A sheet of Sn3GeS4Se4 [P3m1] (1 layer) was studied in HSE06@PBE (remark: doubtful), where its ionization potential equals 6.66 eV.
Within DFT-LDA, the (010) surface of Ni2GeSi [Pmn21] (10.7 Å film) is found to have a vacuum work function of 4.66 eV.
Within DFT (PBE), a neutral S vacancy (site 3 of 7) in NbMo3S7Se [P3m1] (36-atom cell) is found to have an electronic DOS in a window of about ±0.4 eV centered on the Fermi energy of 0.250 states/eV per atom.
Within DFT-LDA, an ordered Si0.5Sn0.5(11-20) slab [P3m1] (6.4 Å thick hydrogen-passivated film) is found to have an ionization potential of 4.81 eV.
Within MACE-MPA-0 (machine-learned potential), a Nb-on-W substitution (Nb_W) in tungstenite (WS2) [P63/mmc] (1/8 substitution) (remark: doubtful: it includes the strain energy of another functional's geometry) is found to have a ΔE_sub of -0.12 eV.
Within DFT-LDA, a CoNiSi2(010) slab [Pmn21] (t_film = 15.6 Å) is found to have a vacuum work function of 4.96 eV.
An ultrathin sheet of ordered ZrSe1.5S1.5 [Pm] (1-layer-thick film) was studied in PBE+D3(BJ) (remark: doubtful), where its electron affinity (EA) equals 4.74 eV.
Within DFT (PBEsol), a Sn-on-As substitution (Sn_As) in K2GeAs2 [C2/c] (1/12 substitution) is found to have a net spin magnetization integrated over the cell of 1 μ_B and a maximum site-projected spin moment of 0.534 μ_B.
Within PET-OMAD-S (machine-learned potential), a Se-on-S substitution (Se_S) in zinc-blende CdS (1/16 substitution) is found to have a ΔE_sub of 0.16 eV.
An ultrathin sheet of Sn3Se2S4 [P-1] (1-layer-thick film) was studied in PBEsol+D3 (remark: doubtful: it includes the strain energy of another functional's geometry), where its formation energy equals -0.41 eV per atom.
Within PET-MAD-S 1.6 (machine-learned potential), an ordered LiMg0.5Cd0.5(110) slab [Fm-3m] (t_film = 11.8 Å) is found to have a surface energy per unit area of 0.71 J m⁻².
Mg3ICl5 [P31m] was studied in DFT-LDA, where its formation energy equals -1.97 eV per atom.
An ultrathin sheet of CuSnO2 [P4mm] (N = 2 layers) was studied in PBEsol+U (remark: doubtful), where its vacuum work function equals 5.38 eV.
Measurements on bulk GeS0.5Se0.5 (alloy, Pnma) find a smallest direct gap of 1.38 eV (polarised absorption and photoreflectance). Within rev-vdW-DF2, an ultrathin sheet of ordered GeS0.5Se0.5 [Pmc21] (N = 2 layers) is found to have a computed minimum direct energy gap of 1.244 eV.
Within DFT-LDA, a sheet of Hf3Se5Te [R3] (1 layer) is found to have a computed minimum direct energy gap of 1.223 eV.
A C-on-N substitution (C_N) (next to 5 Hf and 1 Ti) in ordered Hf0.5Ti0.5N [P4/nmm] (6.25% C doping) was studied in r2SCAN meta-GGA, where its electronic DOS in a window of about ±0.4 eV centered on the Fermi energy equals 0.359 states/eV per atom.
Within DFT (PBE), ordered Ge0.25Sn0.75O2 [Immm] is found to have an atomic volume of 11.9 Å³/atom.
As measured, LaCu2Ge2 (I4/mmm) has a = 4.265, c = 10.17 Å (CeAl2Ga2 type). Within r2SCAN meta-GGA, LaCu2Ge2 [I4/mmm] is found to have a length of lattice vector a of 4.222 Å and a c of 10.14 Å.
Within DFT (PBE), a PbSn(11-20) slab [R-3m] (t_film = 6.8 Å) is found to have a computed band gap of 0.00 eV.
Sc2InAlN4 [P2/m] (under -0.5% of biaxial strain in the (001) plane (on the ordered crystal's own axes)) was studied in DFT-LDA, where its length of lattice vector a equals 5.281 Å, its lattice parameter b equals 3.118 Å and its c equals 5.426 Å.
an ordered W0.6Mo0.4(010) slab [Fmmm] (t_film = 4.5 Å) was studied in DFT (PBEsol), where its surface energy per unit area equals 3.23 J m⁻².
In2AlP2Sb [I4mm] was studied in DFT (PBE), where its electronic DOS in a window of about ±0.2 eV centered on the Fermi energy equals 0.345 states/eV per atom.
Within DFT-LDA, a neutral H interstitial in NiAl7 [C2/m] (32-atom cell) is found to have an electronic DOS in a window of about ±0.4 eV centered on the Fermi energy of 0.351 states/eV per atom.
The (010) surface of GeSiO4 [Cmmm] (12.4 Å film) was studied in DFT (PBE), where its electron affinity (EA) equals 5.55 eV.
Within PET-OMat-S (machine-learned potential), ScZn2 [I41/amd] is found to have a minimum optical phonon frequency ω_min at the Γ point (imaginary modes negative) of 63.87 cm-1.
An ultrathin sheet of ordered W0.5Mo0.5S0.5Se1.5 [Cm] (N = 2 layers) was studied in PBE+D3(BJ) (remark: doubtful), where its average electron effective mass equals 0.59 m0.
In3Ga2AlN6 [P3m1] was studied in DFT (PBEsol), where its formation energy equals -0.34 eV per atom.
The (001) surface of AgReO4 [I41/a] (5.8 Å film) was studied in r2SCAN meta-GGA, where its mean NN distance equals 1.861 Å, its geometric slab thickness excluding atomic radii equals 4.957 Å and its minimum interatomic distance equals 1.731 Å.
Within PET-MAD-S 1.6 (machine-learned potential), ordered CdTe0.25Se0.75 [P-43m] is found to have a maximum zone-centre phonon frequency ω_max of the modelled cell of 169.7 cm-1 and an enthalpy of mixing ΔH_mix from the F-43m end members CdSe and CdTe of 10.96 meV atom⁻¹.
GdGa3O6 [R3] was studied in MACE-MPA-0+D3(BJ) (machine-learned potential), where its compression modulus equals 164 GPa.
Within PBE+D3(BJ), an ultrathin sheet of ordered Zr0.5Ti0.5Se1.5Te0.5 [Pm] (N = 5 layers) (remark: doubtful) is found to have a vacuum work function of 5.04 eV.
A sheet of BeSiCTe [R3m] (4 layers) was studied in PBE+D3(BJ), where its electronic DOS in a window of about ±0.2 eV centered on the Fermi energy equals 0.196 states/eV per atom.